{"formula": "MgY4Si3", "sg": "#140", "xc": "DFT-r2SCAN", "remark": "the magnetic order is undecided", "net magnetic moment μ [Bohr magnetons per atom]": 0.09}
{"formula": "ZrCl2", "sg": "#194", "xc": "r2SCAN+D4", "cell volume per atom [Å3/atom]": 21.9, "experiment": "ZrCl2 (R3m): volume = 21.33 Å³/atom (diffraction)"}
{"formula": "BaLiP", "sg": "#129", "xc": "DFT-HSE06", "calculated bandgap energy [eV]": 0.84}
{"formula": "Ag2S", "sg": "#63", "xc": "r2SCAN+rVV10", "cell volume per atom [Å3/atom]": 19.4, "experiment": "Ag2S (P21/c): volume = 18.93 Å³/atom (diffraction)"}
{"formula": "Bi3LuO6", "sg": "#2", "xc": "r2SCAN+U", "formation energy from the elements [eV/atom]": -1.95}
{"formula": "Nb5WOs2", "sg": "P-4m2", "case": "(201) surface", "xc": "DFT-r2SCAN", "γ_surf [J/m^2]": 3.00}
{"formula": "Ga2ZnGeAsP3", "sg": "#19", "xc": "DFT-r2SCAN", "formation energy from the elements [eV/atom]": -0.39}
{"formula": "PbHfN2", "sg": "P-3m1", "xc": "vdW-DF3-opt2", "cell volume per atom [Å3/atom]": 16.0}
{"formula": "AlPr2O3N", "sg": "#107", "xc": "DFT-r2SCAN", "remark": "4f levels left out", "calculated bandgap energy [eV]": 1.32}
{"formula": "Ti4Sb3Te", "sg": "#194", "xc": "DFT-r2SCAN", "calculated density [g/cm3]": 6.39, "energy relative to competing phases [meV/atom]": 24, "E_coh [eV/atom]": 4.19, "total DOS at the Fermi energy [per eV per atom]": 0.57}
{"formula": "Tm12SbTe20", "sg": "P2/m", "xc": "r2SCAN+rVV10", "cell volume per atom [Å3/atom]": 33.4}
{"formula": "NiZnGeO4", "sg": "#74", "xc": "r2SCAN+U", "net magnetic moment μ [Bohr magnetons per atom]": 0.00}
{"formula": "Sn7O8", "sg": "#216", "xc": "DFT-r2SCAN", "cell volume per atom [Å3/atom]": 21.4}
{"formula": "CsK2Bi2ScO6", "sg": "P-3", "xc": "DFT-r2SCAN", "modulus of elasticity in shear [GPa]": 27, "modulus of elasticity [GPa]": 65}
{"formula": "BiRbO3", "sg": "#148", "xc": "DFT-HSE06", "calculated bandgap energy [eV]": 2.67}
{"formula": "Ta2CP", "sg": "#194", "case": "(10-11) surface", "xc": "DFT-r2SCAN", "γ_surf [J/m^2]": 2.19}